Simulation summary

CuP15 in P21/c | HSE | theoretical band gap 1.80 eV
Ag2MoO4 in Fddd | DD-r2SCANH with spin-orbit coupling | theoretical band gap 3.72 eV; vs experiment: Ag2MoO4 (Fd-3m): optical gap 3.38 eV (the highest of five samples, the lowest being 3.30 eV, at an unstated temperature, by diffuse reflectance, on a powder)
Ca15Zn4BeO20 in No. 1 | r2SCANh | theoretical band gap 4.54 eV
Ac3CBi in No. 62 | r²SCAN | theoretical band gap 0.00 eV
Ni4BeHg2Zn2 in No. 139 | r²SCAN | theoretical band gap 0.00 eV
Mg2HfTiO6 in No. 146 | DD-r2SCANH with spin-orbit coupling | theoretical band gap 6.57 eV
Be2SnSiAs4 in No. 7 | r²SCAN | theoretical band gap 0.83 eV
ZnMnTeO6 in No. 149 | r2SCAN+U | theoretical band gap 2.59 eV
GdSc15O24 in No. 5 | HSE | theoretical band gap 5.65 eV
RaAg2SnS4 in I222 | DD-r2SCANH with spin-orbit coupling | theoretical band gap 1.98 eV
La2HfTe4Se in No. 62, start: r²SCAN | GW (G0W0@r2SCAN) | theoretical band gap 1.33 eV
ilmenite-type magnesium metagermanate in No. 148 | HSE | theoretical band gap 6.00 eV; vs experiment: MgGeO3 (Pbca): optical gap 5.68 eV (polycrystal, 295 K, diffuse reflectance)
Pt5Ge2 in No. 15 | r²SCAN | theoretical band gap 0.00 eV
silver fluorosilicate in No. 12 | HSE | theoretical band gap 4.56 eV
Ba5AcZn2Ta4O18 in P2/m | r²SCAN | theoretical band gap 0.00 eV
Ca4GeSi in Pmc21 | r²SCAN | theoretical band gap 0.57 eV
Li4CaMg2Ge2N6 in No. 2 | HSE | theoretical band gap 3.48 eV
Cs3Rh2Se4 in No. 15 | r²SCAN | theoretical band gap 0.18 eV
InAlP2 in No. 33 | evGW0 | theoretical band gap 2.83 eV; vs experiment: In0.5Al0.5P (zincblende random alloy, F-43m): smallest direct gap 2.6 eV (film, low-temperature optical absorption)
Ga3O4 in No. 186 | HSE | theoretical band gap 2.59 eV
KBiTe2 in R-3m | HSE06 with spin-orbit coupling | theoretical band gap 0.81 eV
Li4Mo3S5 in P-1 | HSE | theoretical band gap 2.33 eV
Rb2AgVTe4 in No. 70 | HSE | theoretical band gap 1.00 eV
CdZn15Ge15Sb32Po in No. 81 | HSEsol | theoretical band gap 0.19 eV